PBEsol run on zincite (zinc monoxide), at 4 GPa finished: bulk modulus K = 165 GPa; vs experiment: ZnO (hexagonal, P63mc) at ambient pressure: bulk modulus = 143 GPa (polycrystal, 293 K)
PBEsol run on sphalerite zinc monoselenide, at 1 GPa finished: Poisson's ratio (Hill) = 0.321, isotropic aggregate VP = 4.466 km/s, polycrystalline transverse sound velocity = 2.294 km/s, Debye temperature derived from elastic moduli = 273.1 K; vs experiment: ZnSe (F-43m) at ambient pressure: Poisson's ratio = 0.29, longitudinal speed of sound = 4.27 km/s (298 K), transverse speed of sound = 2.46 km/s, Debye temperature = 271 K (calorimetric, extrapolated to 0 K)
PBEsol run on lime (CaO), +3% uniaxial strain along [001], other dimensions held finished: calculated band gap = 3.5 eV; vs experiment: unstrained CaO (Fm-3m): optical gap = 6.9 eV (at an unstated temperature)
SevenNet-0 (machine-learned potential) run on BeZnS2 (space group P3m1) (remark: without LO-TO splitting) finished: highest phonon wavenumber at q = 0 (without LO–TO splitting) = 527 1/cm